WMoN2 in P3m1, No. 156, ordered P3m1 structure with 12% unlike-atom pairs by SCAN → density of states N(E) averaged over approximately E_F ± 0.4 eV 0.332 states/eV per atom
EuTiO3 in Pm-3m, -2.4% biaxial strain in the (110) plane by PBEsol → volume per atom 11.3 Å³ per atom [experimental value: unstrained EuTiO3 (Pm-3m): volume = 11.91 Å³/atom (diffraction)]
CdHgZn2S4 in P3m1, No. 156, ε_biax = +1% in the (0001) plane by Stillinger-Weber (force field) → volume per atom 22.5 Å³ per atom
Ir2PtNiSi4 in Pm, No. 6 by SevenNet-0 (machine-learned potential) (remark: without LO-TO splitting) → highest phonon wavenumber at q = 0 (without LO–TO splitting) 367 cm⁻¹
mercury (Hg) in P6/mmm, No. 191 by SCAN → density of states N(E) averaged over approximately E_F ± 0.2 eV 0.140 states/eV per atom
MnCoPdNi in Pmmm, No. 47, ε_biax = -0.5% in the (001) plane by PBEsol → net spin moment 1.35 μ_B/atom
La2Au3Sb in Pmm2, No. 25, ε_biax = +1% in the (001) plane, all other strains zero by PBE → density of states N(E) averaged over approximately E_F ± 0.2 eV 0.537 states/eV per atom, elastic strain energy 2.385 meV atom⁻¹, average in-plane stress (σ_xx + σ_yy)/2 (tensile > 0) 1.490 GPa
M-type lutetium tantalate by PBE0@PBE → calculated energy band gap 6.64 eV